formula, space group, system, theory, remark, result, expt.
CdZn2S2Se, I-4m2, +1% uniaxial strain along [100], optB88-vdW, -, calculated band gap 1.07 eV, -
TiTa2Nb2N5, R3m, -, DFT (r2SCAN), -, average DOS within approximately ±0.2 eV of the Fermi level 0.443 states/eV per atom, -
WTiO4, P-6m2, on the lattice of WMoO4, vdW-DF-C09, doubtful, average DOS within approximately ±0.2 eV of the Fermi level 0.122 states/eV per atom, -
ZrTaSi4, C2/m, -, DFT (r2SCAN), -, calculated density 6.753 g/cm^3; avg. NN distance rNN 2.530 angstrom; a 14.48 angstrom; cell parameter along the b axis 3.618 angstrom; c-axis lattice parameter 7.217 angstrom; lattice angle β of the conventional cell 90.03 degrees, -
LiH, Fm-3m, -2% biaxial strain in the (111) plane, MACE-MPA-0+D3(BJ) (machine-learned potential), -, E(ε) − E(0) 3.144 meV per atom; average of the two in-plane principal stresses (tension taken as positive) -3.535 GPa, -
ZrSiC2, P3m1, -, GLLB-SC, -, calculated band gap 2.11 eV, -
Li6CdO4, P42/nmc, -, LDA+U, -, reciprocal of the direction-averaged inverse hole effective mass 1.634 m0, -
Ga2SeS, P-3m1, P-3m1 order with 17% unlike pairs, PBE+D3(BJ), -, total-energy difference E − E(ordered P-6m2) -0.166 meV per atom, -
Ta4CN, P-3, -, DFT (PBEsol), -, ΔHf -0.86 eV per atom, -
MnCoPdNi, Pmm2, -, DFT (PBEsol), -, longest Mn bond length in the first coordination shell 2.788 angstrom, -
CuAu-ordered GaAlAs2, P-4m2, -, r²SCAN+D4, -, conduction-band effective mass 0.16 m0, -
Ge2Bi2Te5, R3m, -, AM05, doubtful: it includes the strain energy of another functional's geometry, ΔHf -0.15 eV per atom, "Ge2Bi2Te5 (P-3m1): formation enthalpy -210 kJ/mol (powder, 298 K, EMF of concentration cells)"
KNaTa2S6, P4/mmm, -, DFT (PBEsol), -, calculated band gap 0.00 eV, -
elpasolite Cs2LiLaI6, -, -, DFT (PBE), doubtful, reciprocal of the direction-averaged inverse hole effective mass 1.072 m0, -
HfSi3C4, P3m1, -, GFN1-xTB (tight binding), doubtful, conduction-band effective mass 2.80 m0, -
hexagonal NiTe, -, "-1.5% biaxial strain in the (0001) plane, other dimensions held", DFT (PBEsol), without LO-TO splitting, maximum zone-center phonon frequency (no LO-TO splitting) 221 cm⁻¹, -